| Compound | Space group | Theory | Result | experimental value |
|---|---|---|---|---|
| MnPdNiGa intermetallic | I-4m2 | r2SCAN | a 3.924 Å; cell parameter along the c axis 6.925 Å; theoretical density 9.026 g/cm3; average nearest-neighbor distance 2.617 Å; closest atom–atom distance 2.617 Å | - |
| tin titanium oxide Sn₂TiO₄ | P4₂/mbc | r2SCAN | a 8.534 Å; cell parameter along the c axis 5.922 Å | a = 8.492, c = 5.923 Å (X-ray diffraction) |